First-principles data

compound; space group; case; theory; result; experimental value
BiSb3Te6; Cm, #8; -; PBE+D3(BJ); "lattice constant a 7.452 Å; lattice constant b 4.302 Å; lattice constant c 20.02 Å"; -
LiBeAs; P4/nmm, #129; -; DFT-PBE; "lattice constant a 3.754 Å; lattice constant c 6.217 Å; density 3.446 g/cm³; mean distance to the nearest neighbour 2.449 Å; shortest distance between two atoms 2.338 Å"; a = 3.749, c = 6.219 Å (X-ray diffraction), density 3.41 g/cm³ (ZrSiS type, single crystal)
Ir2Pd; I4/mmm; -; DFT-PBE; "lattice constant a 2.752 Å; lattice constant c 11.71 Å"; -
alpha-PbO2-type GeO2; -; -; DFT-PBEsol; "lattice constant a 4.328 Å; lattice constant b 5.349 Å; lattice constant c 4.793 Å"; -
Pb3Cd2S3Te2; Cm, #8; -; DFT-PBEsol; "lattice constant a 7.279 Å; lattice constant b 4.203 Å; lattice constant c 17.20 Å"; -
InC; Fm-3m, #225; -; DFT-r2SCAN; lattice constant a 4.797 Å; -
ordered Zr0.5Ti0.5SSe; Pm, #6; S-site As (As_S) (next to 1 Ti and 2 Zr), sublattice concentration 1/8; r²SCAN+D3(BJ); "lattice constant a 5.861 Å; lattice constant b 3.608 Å; lattice constant c 6.257 Å; mean distance from the doped site to its 3 nearest neighbours 2.605 Å; change in volume per atom -0.965 %"; -
Cd2SSe; P3m1; Cl substituting for S, 1 in 9; DFT-PBE; "lattice constant a 4.325 Å; lattice constant c 7.046 Å; mean distance from the doped site to its 4 nearest neighbours 2.876 Å; change in volume per atom 2.110 %"; -